At the r²SCAN level, tetragonal LuPb2AsO6 (space group P4/mmm, #123) (at 20 gigapascals) shows a V/N of 12.1 A^3/atom.
According to r²SCAN, tetragonal YRh2Si2 (space group I4/mmm, #139) (at 2 gigapascals) has a softest optical mode frequency at q = 0 (negative if unstable) of 140.4 cm^-1.
At the r²SCAN level, tetragonal MgZnTe2 (space group P-4m2, #115) shows an average ε_∞ of 6.257 and an isotropically averaged refractive index n(λ → ∞) of 2.501.
According to MACE-MPA-0 (machine-learned potential), trigonal HfAlN (space group P31m, #157) (remark: without LO-TO splitting) has a highest optical phonon frequency at Γ of 353 cm^-1.
At the WC level, tetragonal SrCaTi2O6 (space group I-42m, #121) (+1.6% (001) biaxial strain) (remark: doubtful) shows a hole conductivity effective mass (directional harmonic mean) of 1.822 m0.
At the PBE level, monoclinic MoPAs (space group Cm, #8) (uniaxial [100] strain of +1.6%) shows a V/N of 16.3 A^3/atom.
According to HSE06, hexagonal TiSiC2 (space group P63mc, #186) (+3% (0001) biaxial strain) has a theoretical bandgap energy of 2.10 eV.
According to MACE-MPA-0 (machine-learned potential), Li3TlTe3 (space group Pm-3m) (-0.5% biaxial strain in the (111) plane) has a V/N of 31.7 A^3/atom.
According to optB88-vdW, a sheet of antimony trisulfide (-1.5% in-plane biaxial strain) has a hole conductivity effective mass (directional harmonic mean) of 1.441 m0.
According to revPBE+D3(BJ), cubic sulfur (space group Pm-3m, #221) has a V/N of 16.0 A^3/atom. Measurements on S (Fddd) find a volume of 25.32 Å³/atom (diffraction).
At the PET-OMat-S+D3(BJ) (machine-learned potential) level, monoclinic AlB2N2P (space group Cm, #8) (+0.5% (001) biaxial strain) shows a V/N of 11.2 A^3/atom.
At the r²SCAN level, trigonal VSiC2 (space group P3m1, #156) (spin-paired calculation) shows a theoretical bandgap energy of 0.00 eV.
According to Stillinger-Weber (force field), trigonal Hg2STe (space group P3m1, #156) (-2% (0001) biaxial strain) has a V/N of 28.4 A^3/atom.
At the HSE06 level, trigonal GeBi3SbSe7 (space group P3m1, #156) shows a theoretical min. direct gap of 0.723 eV.
At the GW (G₀W₀@PBE) level, β-beryllium oxide (+2% (001) biaxial strain) shows a theoretical bandgap energy of 9.65 eV. Experimentally, unstrained BeO (P63mc) has a band gap of 10.6 eV.
At the LAK level, orthorhombic SnHfO4 (space group Pnc2, #30) shows a V/N of 12.2 A^3/atom.